Computed values

| Compound | Space group | Case | Method | Remark | Result | expt. |
|---|---|---|---|---|---|---|
| Pt$_4$PdCu$_4$ | No. 139 | - | TM | doubtful: it includes the strain energy of another functional's geometry | heat of formation -0.08 eV/atom | - |
| Ca$_4$Bi$_4$O$_8$IBr$_2$Cl | No. 1 | - | DFT-PBEsol | doubtful: the cell and its end members may not have kept one structure | Ca$_4$Bi$_4$O$_8$IBr$_3$–Ca$_4$Bi$_4$O$_8$ICl$_3$ mixing energy (Cm endmembers as reference) 1.333 meV per atom | - |
| TaW$_4$S$_9$Te | No. 160 | neutral point defect Te$_\text{W}$ (site 1 of 4), 45-atom cell | rVV10 | - | mean density of states in a window of roughly ±0.4 eV centred on E$_F$ 0.226 states/eV per atom | - |
| Ti$_3$TaIn$_2$C$_2$ | No. 156 | - | hybrid DFT (HSE06) | - | mean density of states in a window of roughly ±0.4 eV centred on E$_F$ 0.267 states/eV per atom | - |
| ordered Ag$_2$Te$_{0.5}$Se$_{2.5}$ | No. 87 | (110)-oriented surface, 12.3 Å film | hybrid DFT (HSE06) | - | electron work function 5.10 eV | - |
| MnAl | P4/mmm | Bi substituting for Mn, 6.25% Bi | PBEsol+DMFT | - | largest persistent d-electron local moment in the paramagnet 2.637 μ_B; largest instantaneous d-shell magnetic moment 3.010 μ_B | - |
| Nb4InC2Se | P-6m2 | (11-20) surface, 8.1 Å film | DFT-PBEsol | - | electron work function 3.89 eV | - |
| VMoF$_6$ | No. 148 | neutral point defect Vac$_\text{V}$, 32-atom cell | DFT-PBEsol | - | total magnetization of the cell 15 μ_B; highest spin moment of any atom 1.879 μ_B | - |
| CoCuIn$_3$ | No. 156 | point defect Al$_\text{In}$ (next to 3 Co and 3 Cu), 1 in 18 | hybrid DFT (HSE06) | - | mean density of states in a window of roughly ±0.4 eV centred on E$_F$ 0.302 states/eV per atom | - |
| ordered AlP$_{0.5}$As$_{0.5}$ | No. 29 | - | hybrid DFT (HSE06) | - | heat of formation -0.50 eV/atom | - |
| Zr3O | P6322 | - | DFT (r2SCAN) | - | lattice parameter along the a axis 5.651 Å; lattice constant c 5.196 Å | Zr3O (P6322): a = 5.617, c = 5.185 Å (powder, doped, neutron diffraction) |
| MoZn3 | P63/mmc | (0001) surface, 11.1 Å film | MACE-MPA-0 (machine-learned potential) | - | specific surface energy 1.27 J m-2 | - |